Computed values

When Ag₂Li₂TiS₄ (space group I-42m) (-1% uniaxial strain parallel to [001]) is calculated with DFT-PBEsol, the E_onset (α = 10 μm⁻¹) is 2.202 eV, the 589 nm reflectivity is 31.60 %, the real part of the complex refractive index at 589 nm is 3.539, the imaginary refractive index (589 nm) is 0.304, the real part of the complex refractive index at 193 nm is 2.063 and the imaginary refractive index (193 nm) is 1.006. When YLuH₂O₂S₂ (space group Pm) (+2.4% equibiaxial strain in (001), other strain components zero) is calculated with DFT (r2SCAN), the E_onset (α = 10 μm⁻¹) is 4.011 eV, the 589 nm reflectivity is 15.20 %, the real part of the complex refractive index at 589 nm is 2.278, the imaginary refractive index (589 nm) is 0.000, the real part of the complex refractive index at 193 nm is 2.168 and the imaginary refractive index (193 nm) is 1.327. When Cd₂GeO₄ (space group I4/mmm) is calculated with LAK, the E_onset (α = 10 μm⁻¹) is 3.373 eV, the 589 nm reflectivity is 13.96 %, the real part of the complex refractive index at 589 nm is 2.193, the imaginary refractive index (589 nm) is 0.001, the real part of the complex refractive index at 193 nm is 2.023 and the imaginary refractive index (193 nm) is 0.476. We ran WC on K2NiF4-type Ba₂ZrO₄ (+3% uniaxial strain parallel to [001]) and found that its E_onset (α = 10 μm⁻¹) is 4.119 eV, its 589 nm reflectivity is 14.85 %, its real part of the complex refractive index at 589 nm is 2.254, its imaginary refractive index (589 nm) is 0.000, its real part of the complex refractive index at 193 nm is 2.174 and its imaginary refractive index (193 nm) is 1.077. When MgZn₅S₆ (space group C222) (-3% uniaxial strain parallel to [001]) is calculated with evGW0@PBEsol, the E_onset (α = 10 μm⁻¹) is 5.010 eV, the 589 nm reflectivity is 15.12 %, the real part of the complex refractive index at 589 nm is 2.272, the imaginary refractive index (589 nm) is 0.000, the real part of the complex refractive index at 193 nm is 2.990 and the imaginary refractive index (193 nm) is 0.844. We ran M05 on wurtzite-stannite Cu₂CdSiSe₄ and found that its E_onset (α = 10 μm⁻¹) is 3.843 eV, its 589 nm reflectivity is 20.07 %, its real part of the complex refractive index at 589 nm is 2.623, its imaginary refractive index (589 nm) is 0.000, its real part of the complex refractive index at 193 nm is 2.683 and its imaginary refractive index (193 nm) is 1.377. When Zn₂LuSbO₆ (space group C2/m) is calculated with PBE0, the E_onset (α = 10 μm⁻¹) is 5.678 eV, the 589 nm reflectivity is 9.727 %, the real part of the complex refractive index at 589 nm is 1.907, the imaginary refractive index (589 nm) is 0.000, the real part of the complex refractive index at 193 nm is 2.209 and the imaginary refractive index (193 nm) is 0.233. Experimentally, unstrained Ge3N4 (Fd-3m) has a refractive index of 2.4 (Brillouin scattering combined with laser ultrasonics). When cubic spinel Ge₃N₄ (-1.6% equibiaxial strain in (110)) is calculated with hybrid DFT (HSE06), the E_onset (α = 10 μm⁻¹) is 5.515 eV, the 589 nm reflectivity is 16.06 %, the real part of the complex refractive index at 589 nm is 2.337, the imaginary refractive index (589 nm) is 0.000, the real part of the complex refractive index at 193 nm is 2.976 and the imaginary refractive index (193 nm) is 0.419.